{"formula": "rhombohedral PbSnO₃ (11-20) surface", "sg": "R-3", "case": "10.9 Å film", "lab value": "bulk PbSnO3 (Fd-3m): band gap 2.8 eV (powder, UV-vis diffuse reflectance)", "xc": "LDA", "calculated smallest direct gap [eV]": 2.764}
{"formula": "rhombohedral PtTe", "sg": "R-3m", "case": "Se_{Te} defect, 1 in 26", "xc": "r²SCAN", "remark": "doubtful: it includes the strain energy of another functional's geometry", "substitution energy [eV]": 0.14}